- CdInSbTe (R3m): r2SCAN+rVV10 bulk modulus 44 GPa
- NdPt₂B (P6₂22): r2SCAN meta-GGA twice the first moment of the Eliashberg function α²F(ω) in r2SCAN 170 meV², ω_log (r2SCAN) 13.4 meV
- V₄AlC₃ MAX phase: r2SCAN meta-GGA r2SCAN electron-phonon resistivity at 300 K in the lowest-resistivity direction, including any SOC correction 28.11 uOhm cm
- Cu2HgGeTe4 (I-4): HSE06 hybrid DFT calculated smallest direct gap 0.39 eV
- CsNaAg₂Te₂ (C2/m): r2SCAN+rVV10 calculated band gap 0.77 eV
- GdAuTe₂ (P4̄2₁m): r2SCAN+rVV10 (remark: the magnetic order is undecided) maximum local magnetic moment 7.02 Bohr magnetons, μ_0M_s 0.00 T, lowest energy among non-FM spin configurations, referenced to FM -1 meV per magnetic atom
- NaAuTe (P6₃/mmc): r2SCAN+rVV10 mean atomic volume 25.7 Å³ per atom; vs lab value: volume 25.54 Å³/atom (diffraction)
- Hg₄In₅Te (C2/m): r2SCAN meta-GGA ρ_calc 8.96 g/cc, formation energy ΔEcp relative to the most competing phases 22 meV per atom, cohesive energy Ec 1.70 eV/atom, DOS at the Fermi level 0.36 per eV per atom
- Ba6CuAg (P-31c): r2SCAN meta-GGA mean atomic volume 54.0 Å³ per atom
- ReTeSe (F4̄3m): AMSET without the carriers' screening of phonons (r2SCAN's bands fitted to HSE06's, with spin-orbit coupling) best-to-worst-axis S²σ ratio at 600 K from AMSET, at the electron concentration that maximizes the best-axis S²σ 1.0, peak n-type thermoelectric power factor S²σ at 600 K along the most favorable axis, from AMSET 38.3 μW/(cm K²), electron conductivity σn at 600 K (10¹⁹ electrons/cm³, AMSET) 67 S/cm, electron drift mobility μ computed using AMSET at a carrier density of 10¹⁹ cm⁻³ and 600 K 18 cm²/(V s)
- Ca2YAu3 (Cmcm): r2SCAN+rVV10 ρ_calc 8.67 g/cc, formation energy ΔEcp relative to the most competing phases 19 meV per atom, cohesive energy Ec 4.21 eV/atom, DOS at the Fermi level 0.56 per eV per atom
- HfMoN₂ (Pnma): Boltzmann equation in r2SCAN (remark: without scattering by electrons; metallic, and in good metals electrons carry most of the heat; the lattice part leaves out scattering by electrons, so may be too high) lattice thermal conductivity anisotropy ratio κ_max/κ_min at 300 K (BTE, r2SCAN) 2.30, κ_lat along the lowest-conductivity axis (T = 300 K, BTE, r²SCAN) 9.57 W/mK, mean κ_lat at T = 300 K obtained by solving the phonon Boltzmann equation with r2SCAN force constants 13.82 W/mK, isotropically averaged lattice contribution to the thermal conductivity for a crystallite size of 20 nm at 300 K (DFT, r2SCAN) 4.82 W/mK
- B2 TlCl: PBE0, of the electrons alone, at long wavelengths Δn 0.000, refractive index 2.145; vs lab value: refractive index 2.247 (at 589 nm)
- SrZnGe (P6̄m2): r2SCAN meta-GGA bulk modulus 51 GPa
- Pb₃CdSe₄(011̄5) (R3̄m): r2SCAN+rVV10 specific surface energy 0.45 J/m^2
- RaCaF4 (Cmc21): r2SCAN meta-GGA ε∞ 2.24
- fcc Pr (Fm-3m): r2SCAN+rVV10 formation enthalpy 0.01 eV/atom
- Mg₂Si₂SbP₃(301̄) (C2): r2SCAN meta-GGA specific surface energy 0.74 J/m^2
- PrMgPt (P6̄2m): r2SCAN meta-GGA (remark: 4f moments left out) net magnetization 0.00 μB per atom
- NaPb₄S₅(105) (Immm): r2SCAN+rVV10 specific surface energy 0.39 J/m^2
- Pd₂₅Ge₉(101̄2) (P3̄): r2SCAN+rVV10 specific surface energy 1.75 J/m^2
- Zn4Se3S (Pmn21): r2SCAN+rVV10 with the gap of HSE06, with independent particles optical constant k of the film at 248 nm 0.74, index of refraction of the film at 248 nm 3.45
- Ag₂HgSiSeS₃ (Cm): HSE06 hybrid DFT calculated band gap 1.35 eV
- Bi₆MoO₁₂ (R3̄): strained cells' levels (r2SCAN, without spin-orbit coupling) electron DP constant 0.6 eV
- BaSrZr₂O₆ (I4mm): HSE06 hybrid DFT (remark: without LO-TO splitting) maximum zone-center phonon frequency (no LO-TO splitting) 835 cm^-1
- Ba₈AgGa₂ (C2/m): r2SCAN+rVV10 shear modulus G 9 GPa, Young's modulus 22 GPa
- CuCrHfSe₄ (Imma): HSE06 hybrid DFT calculated smallest direct gap 0.73 eV
- GeV3O9 (Cc): r2SCAN+U (remark: the magnetic order is undecided) maximum local magnetic moment 0.57 Bohr magnetons, μ_0M_s 0.06 T, lowest energy among non-FM spin configurations, referenced to FM 1 meV per magnetic atom
- Sm₂Fe₄Co₁₃ (R3m): r2SCAN meta-GGA (remark: 4f moments left out) net magnetization 1.69 μB per atom
- NiRhB (C2/m), (31-1) surface, no spin: r2SCAN meta-GGA WF 5.17 eV
- Bi3InO6 (Cmc21): r2SCANh (remark: without LO-TO splitting) maximum zone-center phonon frequency (no LO-TO splitting) 594 cm^-1
- Sr₂Cu₂O₅ (Pbam): HSE06 hybrid DFT net magnetization 0.00 μB per atom